| Formula | Space group | Case | experiment | Theory | Remark | Theoretical VBM–CBM gap [eV] |
|---|---|---|---|---|---|---|
| PdIrLaSb2 | P4/nmm | in the LaCoPdSb2 lattice | - | DFT (LDA) | - | 0.0 |
| In4CdSe7 | C2/c | - | - | PBEsol+D3(BJ) | doubtful: the gap is so narrow that the bands may be crossed or inverted | 0.1 |
| AlMn4Hf3 | R-3m | - | - | PBEsol+DMFT | - | 0.0 |
| V3ZrS5Te3 | P3m1 | in the ZrMo3S5Te3 lattice | - | SCAN+rVV10 | - | 0.0 |
| BiSn4Ga2As | P1 | - | - | SG4 | - | 0.0 |
| MnFe2 | C2/m | under uniaxial strain of +3% in the [010] direction, other dimensions fixed | - | DFT-HSE06 | - | 0.0 |
| ZrSeTe | C2/m | uniaxial [010] strain of +1.6% | - | TPSS | - | 0.0 |
| Y2Ag2ZrSnS8 | C2/m | - | - | DFT-HSE06 | - | 0.9 |
| Cu2TeBr6 | R-3 | - | - | DFT (LDA) | - | 1.1 |
| OCl2 | I4_1/amd | at a pressure of 0.5 GPa | - | rev-vdW-DF2 | - | 0.8 |
| lithium aluminium oxide (LiAlO2) | P6_3/mmc | - | - | DD-RSH-CAM | - | 7.7 |
| ScHf5N6 | C2/m | at 4 GPa | - | DFT-HSE06 | - | 0.0 |
| ZnTa | P4/nmm | - | - | HSEsol | - | 0.0 |
| COTe | R3m | at a pressure of 0.5 GPa | - | HLE17 | - | 3.1 |
| Al2HgPo4 | I-4 | (001)-plane biaxial strain: +2% | - | GAM | doubtful: the gap is so narrow that the bands may be crossed or inverted | 0.1 |
| LaCa2SbO6 | P2_1/c | - | - | HSEsol | - | 5.2 |
| Pd7Hf | Fm-3m | at a pressure of 3 GPa | - | DFT (LDA) | - | 0.0 |
| ordered In0.5Ga0.375Al0.125As | P-4m2 | - | - | WC | - | 0.0 |
| C26H34N4 | P-1 | - | - | r²SCAN+rVV10 | - | 1.9 |
| TeBiCl | P3m1 | - | TeBiCl (polar hexagonal layered, P63mc): band gap = 0.7 eV (optical spectroscopy) | GLLB-SC | - | 2.4 |
| MnPd4CuGa2 | P4/mmm | at 6 GPa | - | DFT (LDA) | - | 0.0 |
| Ca3In2Ge4 | C2/m | - | - | MS-B86bl | - | 0.0 |
| NiGeO2 | P1 | at a pressure of 4 GPa | - | DFT-r2SCAN | - | 0.2 |
| Ag2MgGeS4 | I-42m | - | - | revM06 | - | 3.6 |
| IrTi5 | P4/mmm | - | - | HSE12+SOC | - | 0.0 |
| ZnHg3Cd2S6 | Cm | at a pressure of 8 GPa | - | rVV10 | - | 0.4 |
| ordered Cd0.2Zn0.8Se0.2Te0.8 | Cm | [0001], [1-100] shear strain component = +1.2% | - | optB88-vdW | - | 0.3 |
| hexagonal caesium magnesium chloride | - | - | band gap = 8.5 eV | HSE03 | - | 6.4 |
| Sc3BiSeS5 | P21/m | - | - | Hartree-Fock | - | 8.4 |
| MoPt4Se10 | C2/m | - | - | rev-vdW-DF2 | - | 0.0 |
| C8H8O2Te2 | P-1 | at 3 GPa | - | r²SCAN+D3(BJ)-ATM+SOC | - | 0.0 |
| TaYN2O | Fmmm | - | TaYN2O (alloy, Pnma): band gap = 2.1 eV (diffuse reflectance) | DFT-r2SCAN | - | 1.2 |